Calculated properties

DFT (PBEsol) gives GaY3N4 [P-43m] a bulk modulus of 125 GPa.
rev-vdW-DF2 predicts that VS2 [No. 166] has a density of 3.717 g/cm³, a mean distance to the nearest neighbour of 2.342 Å, a lattice constant a of 3.157 Å, a lattice constant c of 17.86 Å and a mean distance from the V site to its 6 nearest neighbours of 2.342 Å.
MACE-MPA-0 (machine-learned potential) predicts that Co3Cd2MgO6 [No. 156] has a bulk modulus of 118 GPa.
DFT-LDA predicts that NbTaN2 [No. 44] has a density of states within about 0.4 eV of the Fermi level of 0.100 states/eV per atom.
r2SCAN meta-GGA gives AlScAs2 [No. 156] a volume of 25.7 Å³/atom.
r2SCAN meta-GGA gives ilmenite-type MgGeO3 a mean electron effective mass of 0.36 m_e.
PBE+D3 gives InS [No. 12] (remark: doubtful: it relaxed to a cell whose proportions differ from the given one's by over 8%) a volume of 24.8 Å³/atom. Experimentally, InS (Pnnm) has a volume of 23.29 Å³/atom (diffraction).
DFT (PBEsol) predicts that In9ScLa2 [No. 164] has a formation energy of -0.46 eV/atom.
WC predicts that 2H-WSe2 [P63/mmc] (remark: doubtful: it includes the strain energy of another functional's geometry) has a formation energy of -0.59 eV/atom. Experimentally, WSe2 (P63/mmc) has a formation enthalpy of -185.3 kJ/mol (298 K).
DFT (PBE) predicts that AlAgCo2 [No. 187] has a formation energy of 0.10 eV/atom.
r2SCAN+rVV10 gives AlBiSb2 [No. 115] a formation energy of 0.12 eV/atom.
DFT (PBEsol) gives NbTaSb2 [No. 1] (ordered P1 structure with 69% unlike-atom pairs) an energy relative to the Imm2 order of -0.005 meV/atom.
PBE+U predicts that Co2SrBa3O6 [No. 9] has a lattice constant a of 5.826 Å, a lattice constant b of 11.40 Å, a lattice constant c of 12.45 Å and a β of the conventional cell of 93.80 °.
WC gives alpha-Pt2Si (+0.8% biaxial strain parallel to (110)) a density of states within about 0.2 eV of the Fermi level of 0.253 states/eV per atom and a mean Fermi velocity of 10.53 10⁵ m/s.
WC predicts that SnZnS2 [No. 166] has a bulk modulus of 79 GPa.
DFT (PBE) gives WS3 [P6/mmm] a bulk modulus of 75 GPa.
DFT (PBEsol) gives Ni3Si5P [No. 156] a density of states within about 0.2 eV of the Fermi level of 0.313 states/eV per atom.
DFT (PBE) predicts that PbCsClBr2 [No. 123] has a volume of 41.3 Å³/atom.
DFT-LDA gives SnPb3O4 [No. 107] a volume of 18.8 Å³/atom.
r2SCAN+rVV10 predicts that HfZrSiPd [No. 6] has a density of states within about 0.2 eV of the Fermi level of 0.680 states/eV per atom.
rSCAN predicts that paraelectric hexagonal GaYO3 has a formation energy of -2.99 eV/atom.
TPSS predicts that LuYMg8Rb2Sb8 [No. 12] (+2% biaxial strain parallel to (001)) (remark: doubtful) has a mean electron effective mass of 0.28 m_e.
PET-MAD-S 1.6+D3(BJ) (machine-learned potential) gives GaS [No. 166] (ε = -3% along [1-100], all other strain components zero) (remark: without LO-TO splitting) a highest zone-center phonon frequency of 374 cm-1. Experiment gives GaS (3R rhombohedral R-3m) a highest zone-centre phonon of 362 cm⁻¹ (film, Raman).
PET-OMAD-S+D3(BJ) (machine-learned potential) predicts that WS2 [P63/mmc] has a lowest optical phonon at the zone centre (negative if imaginary) of 33.97 cm⁻¹.
DFT (PBEsol) predicts that TiCO4 [No. 186] (remark: doubtful) has a hole mass (harmonic mean over directions) of 1.681 m_e.
PET-OMat-S (machine-learned potential) predicts that SnFe3Si [No. 160] has a formation energy of -0.05 eV/atom.
DFT (PBEsol) predicts that Ba2SnTiO6 [Amm2] (+1% uniaxial strain along [001]) (remark: doubtful) has a hole mass (harmonic mean over directions) of 1.125 m_e.
DFT-LDA predicts that PtTi3SiGe3 [Pm] (on the lattice of PtNi3SiGe3) has a density of states within about 0.2 eV of the Fermi level of 0.725 states/eV per atom.
RPBE predicts that Sn2Au2CuAg [No. 63] (+2.4% biaxial strain parallel to (001)) (remark: doubtful) has an energy relative to the unstrained cell of 5.664 meV/atom.
r2SCAN meta-GGA predicts that Y2O3 [P-3m1] (on the lattice of Gd2O3) has a theoretical smallest direct gap of 4.756 eV. When unstrained Y2O3 (bixbyite, Ia-3) is measured, the band gap is 5.5 eV.
r2SCAN meta-GGA predicts that Fe6TeSe5 [No. 146] (P = 8 GPa) has a theoretical band gap of 0.58 eV.
r2SCAN meta-GGA gives Pt3Pd5Si4 [P3m1] a density of states within about 0.4 eV of the Fermi level of 0.256 states/eV per atom.